Computed values

crystal, symmetry, functional, volume [Å³/atom], experiment
MgHf₂Pd₂, P4/mbm, r2SCAN, 18.9, -
C₈H₁₈N₁₂, P1̄, r2SCAN+rVV10, 8.4, -
NaMgFeF₆, P321, r2SCAN+U, 12.2, -
Hf₄Ni₂S, C2/m, r2SCAN, 17.6, -
LiCeHf₂N₄, Cmcm, r2SCAN, 12.0, -
BaLaAuSeS₂, Cmcm, r2SCAN+rVV10, 26.9, -
C₁₂H₂₈N₂O₄Pd, P1̄, r2SCAN+rVV10, 8.5, "volume 9.41 Å³/atom (293 K, diffraction)"
RbSr₂CdF₈, Pmmm, r2SCAN, 16.6, -